[PBEsol] NiAs-type niobium monosulfide, NiAs-type before relaxation: cell volume per atom = 15 Å³/atom; vs observed: volume = 15.42 Å³/atom (diffraction)
[SevenNet-l3i5 (machine-learned potential)] orthorhombic Hf2FeIr3 in Cmmm, +1.5% [001] uniaxial strain, lateral dimensions fixed: strain energy per atom = 3.989 meV per atom, uniaxial stress (tension positive) = 5.239 GPa
[r²SCAN] trigonal Ga3AlPAs3 in P3m1: cell volume per atom = 22 Å³/atom
[BEEF-vdW] orthorhombic hafnium titanate in Cmmm: G_H = 106.3 GPa, Young's modulus E in the Hill approximation = 272.4 GPa, isotropic Poisson ratio (VRH) = 0.281, isotropic aggregate V_P = 7.150 km/s, transverse wave speed c_T in a polycrystalline solid = 3.943 km/s